With DFT-PBEsol, we obtain for a sheet of In2GaSc3S9 (remark: doubtful) a mean distance to the nearest neighbour of 2.479 Å and a height between the outermost atoms of 5.875 Å.
Experimentally, SiC (P63mc) has a C33 of 565 GPa (6H, single crystal), a C44 of 168 GPa (6H, 300 K, ultrasonic resonance), a Poisson's ratio of 0.17 (6H), a Knoop hardness of 2480 kgf/mm², or 24.32 GPa (6H) and a longitudinal speed of sound of 13260 m/s (6H, 300 K). Experimentally, SiC (phase not stated) has a transverse speed of sound of 7.57 km/s (typical polycrystalline ceramic, density 3.16 g/cm3). Calculations on 6H-silicon carbide with PBE+D3 yield an elastic constant C33 of 540.9 GPa, an elastic constant C44 of 161.4 GPa, a Poisson's ratio (Hill average) of 0.167, a Vickers hardness (empirical estimate) of 28.32 GPa, a longitudinal speed of sound in a polycrystal of 12.14 km/s and a transverse speed of sound in a polycrystal of 7.674 km/s.
With rev-vdW-DF2, we obtain for As₂AlB₃N₆ (space group P3m1) a volume of 10.8 Å³ per atom.
As measured, GeHfO4 (I41/a) has a volume of 10.34 Å³/atom (diffraction). Calculations on GeHfO₄ (space group P312) with MACE-MPA-0+D3(BJ) (machine-learned potential) (remark: doubtful: it relaxed to a cell whose proportions differ from the given one's by over 8%) yield a volume of 22.9 Å³ per atom.
With PET-OMat-S (machine-learned potential), we obtain for BaHgF₄ (space group R3̄m) (2 GPa) a volume of 17.3 Å³ per atom.
With DFT-PBE, we obtain for TaCu (space group Pm-3m) (remark: doubtful) a density of states within about 0.2 eV of the Fermi level of 0.458 states/eV per atom.
With DFT (r2SCAN), we obtain for B₂PAs (space group Pm) a volume of 12.7 Å³ per atom.
Calculations on Si₂CGe (space group P3m1) (biaxial ε∥ = -2%, (101̄0) plane) with PET-OMAD-S (machine-learned potential) yield a volume of 14.7 Å³ per atom.
Measurements on LaHfNO2 (Pnma) find a band gap of 3.35 eV. Calculations on LaHfNO₂ (space group Pmma) with DFT-PBE yield a theoretical band gap of 1.31 eV.
With DFT-PBEsol, we obtain for PbSnSSe (space group P4/mmm) an energy of formation of -0.49 eV per atom.
Calculations on BST50 (space group Pm) (+2.4% biaxial strain in (100), no Poisson relaxation) with rVV10 yield a hole mass (harmonic mean over directions) of 1.259 m_e.
With SevenNet-0 (machine-learned potential), we obtain for a sheet of VS2 (+0.75% uniaxial strain in its plane, at right angles to a shortest lattice vector) an energy relative to the unstrained cell of 0.291 meV/atom and a uniaxial stress, positive in tension of 0.422 N/m.
Calculations on Cr₃MnSe₄ (space group P2/m) (+2.4% axial strain in the [100] direction) with DFT-PBEsol yield a volume of 16.6 Å³ per atom.
Calculations on PtNi₃SiGe₃ (space group Pm) (biaxial ε∥ = -1.6%, (001) plane) with DFT-PBE yield a volume of 14.1 Å³ per atom.
Calculations on TlAsI4 (space group Cmmm) with DFT-PBEsol yield a volume of 40.5 Å³ per atom.
Calculations on Na₂Li₂SSe (space group R3m) with DFT (LDA) yield a volume of 20.1 Å³ per atom.